Compound & Space group & Case & Functional & Remark & Volume [Å³ per atom] & expt. \\
\hline
CaB$_2$Te$_4$ & Cccm & - & HSE06 hybrid DFT & - & 26.8 & - \\
In$_3$Ga$_3$AlP$_7$ & R3m & - & SevenNet-l3i5 (machine-learned potential) & - & 23.1 & - \\
CaPd2SiAs & Fmm2 & - & PET-MAD-S 1.6 (machine-learned potential) & - & 18.0 & - \\
Ge2SnTe4 & C2/m & - & MS1 & - & 29.6 & - \\
ZrNbTiN$_3$ & P-3m1 & - & MS-PBEl & - & 10.8 & - \\
ordered Ta$_{0.75}$Nb$_{0.25}$Pt & Fmm2 & - & PET-OMAD-S (machine-learned potential) & - & 15.9 & - \\
Na2BrCl & P4/mmm & 3 + 3 superlattice & AM05 & - & 25.3 & - \\
NaH$_3$N$_3$C$_3$O$_3$Cl & R3m & - & MACE-MPA-0 (machine-learned potential) & - & 13.5 & - \\
zinc-blende gallium nitride & - & -1.2% (110) biaxial strain & DFT-LDA & - & 11.0 & unstrained GaN (P63mc): volume = 11.52 Å³/atom (diffraction) \\
K5AuO2Te & P4/mmm & - & MACE-MPA-0+D3(BJ) (machine-learned potential) & - & 29.3 & - \\
LaBiO4 & C2/c & - & HSE06 hybrid DFT & - & 14.7 & - \\
ScMn$_2$Si$_2$ & I4/mmm & - & r2SCAN meta-GGA & doubtful & 14.7 & - \\